{"formula": "RuCuAl2", "sg": "Cmme", "xc": "MACE-MPA-0 (machine-learned potential)", "B_0 [GPa]": 162}
{"formula": "FeCoPdNi", "sg": "Pmmm", "case": "-1% uniaxial strain along [100]", "xc": "DFT (PBE)", "density of states N(E) averaged over approximately E_F ± 0.2 eV [states/eV per atom]": 0.660, "spin polarization near E_F [%]": -57.19, "max. atomic spin moment m_s [μB]": 2.886}
{"formula": "Y3GaAl2N6", "sg": "P3m1", "xc": "HSE06@PBE", "calculated band-gap energy [eV]": 2.51}
{"formula": "BaS", "sg": "F-43m", "xc": "GW (G0W0@PBE)", "calculated band-gap energy [eV]": 4.04, "observed": "BaS (Fm-3m): band gap = 4.0 eV"}
{"formula": "spinel CdCr2S4", "xc": "DFT (PBEsol)", "max. atomic spin moment m_s [μB]": 2.915, "observed": "ordered moment = 3 μB (normal cubic spinel, single crystal, for Cr, 2 K, SQUID magnetometry)"}
{"formula": "rock-salt TiN", "sg": "Fm-3m", "xc": "DFT (PBE)", "density of states N(E) averaged over approximately E_F ± 0.2 eV [states/eV per atom]": 0.426, "⟨v_F⟩ [10⁵ m/s]": 7.008, "modulus of rigidity (Hill average) [GPa]": 185.2, "Hill-averaged Young's modulus [GPa]": 454.6, "second-order elastic constant C11 [GPa]": 578.5, "second-order elastic constant C12 [GPa]": 127.8, "observed": "shear modulus = 192 GPa (cubic), Young's modulus = 440 GPa, C11 = 631 GPa (cubic), C12 = 165 GPa (cubic)"}
{"formula": "rutile MoO2", "sg": "P4_2/mnm", "xc": "DFT (PBEsol)", "total magnetic moment per atom [μ_B/atom]": 0.62}
{"formula": "NaCl-type LiH", "case": "-1% biaxial strain in the (001) plane", "xc": "DFT (PBEsol)", "lowest zone-center optical phonon frequency (negative if imaginary) [cm⁻¹]": 592.6, "average high-frequency dielectric constant": 4.734, "long-wavelength refractive index n_∞ averaged over polarisation directions": 2.176, "Δn (n_e − n_o)": 0.026, "observed": "unstrained LiH (Fm-3m): refractive index = 1.9 (prism indices at 436-589 nm extrapolated to infinite wavelength); unstrained LiH (NaCl type, Fm-3m): electronic permittivity = 3.6 (infrared reflectivity oscillator fit)"}
{"formula": "TiTaAl2", "sg": "Pmmm", "case": "at 3 GPa", "xc": "AM05", "density of states N(E) averaged over approximately E_F ± 0.2 eV [states/eV per atom]": 0.641}
{"formula": "HfMn6Ga6", "sg": "P6/mmm", "xc": "PET-OMat-S (machine-learned potential)", "second-order elastic constant C44 [GPa]": 63.51, "Poisson's ratio from the Hill-averaged bulk and shear moduli": 0.254, "longitudinal sound velocity v_l (polycrystalline) [km/s]": 4.828, "v_t (polycrystal) [km/s]": 2.773, "θ_D^el [K]": 378.7}
{"formula": "GaAlSb2", "sg": "R3m", "case": "+2.25% shear strain between [1-100] and [11-20]", "xc": "PBE0@PBE", "calculated minimum vertical band gap [eV]": 1.429}
{"formula": "Si8CGe7", "sg": "C2", "case": "-0.75% biaxial strain in the (001) plane", "xc": "AM05", "remark": "doubtful: the gap is so narrow that the bands may be inverted", "orientationally averaged effective hole mass (harmonic average) [m₀]": 0.213}
{"formula": "Fe2CoNi", "sg": "P4/mmm", "case": "at 2.5 GPa", "xc": "DFT (PBEsol)", "volumetric strain [%]": -1.139}
{"formula": "SnGe4SiN8", "sg": "C2/m", "xc": "PET-OMAD-S (machine-learned potential)", "lowest zone-center optical phonon frequency (negative if imaginary) [cm⁻¹]": 124.9}
{"formula": "MgCr4S8", "sg": "R3m", "xc": "DFT (r2SCAN)", "density of states N(E) averaged over approximately E_F ± 0.4 eV [states/eV per atom]": 0.330, "spin polarization near E_F [%]": 84.44, "max. atomic spin moment m_s [μB]": 2.991}
{"formula": "LuAgAs4O12", "sg": "P-1", "xc": "DFT (PBEsol)", "CBM effective mass [m₀]": 0.43}